Simulation summary

RbCuBr4 [C2/c]
functional: r2SCAN+rVV10
volume: 30.9 Å³/atom

RbSc(SO4)2 [P-3]
functional: PBE
volume: 16.3 Å³/atom

RhOF [Pmn21]
functional: r2SCAN
volume: 11.1 Å³/atom

matlockite-type calcium hydride chloride
functional: r2SCAN+rVV10
volume: 16.4 Å³/atom
measured: volume 16.96 Å³/atom (diffraction)

tetragonal CsAuBrCl2 [P4/mmm]
functional: r2SCAN
volume: 32.1 Å³/atom

CdMoTeO6 [P-421m]
functional: r2SCAN+rVV10
volume: 13.8 Å³/atom
measured: volume 14.07 Å³/atom (293 K, diffraction)

TlFe(CO3)2 [R-3]
functional: r2SCANh
volume: 12.9 Å³/atom

Th3CoNi2Al3 [P-62m]
functional: r2SCAN
volume: 19.2 Å³/atom